Simulation summary

Al4NP2As (R3m) by DFT-PBEsol → ΔE_f -0.5 eV per atom
ScGa2 (P6/mmm) by DFT-PBEsol → lowest zone-centre optic mode frequency (negative when imaginary) 51.58 1/cm
Nb4InC2Te (P-6m2) by SevenNet-l3i5 (machine-learned potential) → volume per atom 16 Å³ per atom
KLuO2 (P63/mmc) by hybrid DFT (HSE06) → unit cell dimension a 3.383 Å, unit-cell parameter c 12.41 Å, mass per unit volume 6.646 g/cm3, nearest-neighbor distance averaged over all atoms 2.388 Å, shortest bond length from Lu to its first coordination sphere 2.261 Å, maximum first-shell bond length around lutetium 2.261 Å
Ta2Zr2VN5 (P-6m2) by DFT (r2SCAN) → mass per unit volume 10.12 g/cm3, nearest-neighbor distance averaged over all atoms 2.204 Å, unit cell dimension a 2.973 Å, unit-cell parameter c 14.27 Å, average distance from the Zr site to its 6 nearest neighbors 2.292 Å
NaMgAsO4 (I-4), at 20 GPa by PET-OMat-S (machine-learned potential) (remark: without LO-TO splitting) → top zone-centre optical mode 858 1/cm
MgZn3O4 (R-3m) by TASK → calculated bandgap energy 3.2 eV [expt.: MgZn3O4 (alloy, P63mc): band gap = 3.83 eV (film, optical absorption)]
SrCu2SiTe4 (I222) by optB88-vdW → volume per atom 30 Å³ per atom
LuCoSi (P4/nmm) by DFT-PBEsol → density of states within about 0.4 eV of the Fermi energy 0.753 states/eV per atom, highest Γ-point phonon frequency of the simulation cell 375.4 1/cm
Zr4S2Se5Te (P3m1), on the lattice of Sn4S2Se5Te by HISS+SOC → density of states within about 0.4 eV of the Fermi energy 0.148 states/eV per atom
Rb3Ag2AuCl6 (C2/m) by DFT-PBEsol → mass per unit volume 2.925 g/cm3, nearest-neighbor distance averaged over all atoms 2.525 Å, unit cell dimension a 8.856 Å, b 15.25 Å, unit-cell parameter c 7.940 Å, ∠(a, c) of the conventional cell 111.0 degrees
SrRh2B2N (I4/mmm), at 10 GPa by DFT (r2SCAN) → density of states within about 0.2 eV of the Fermi energy 0.218 states/eV per atom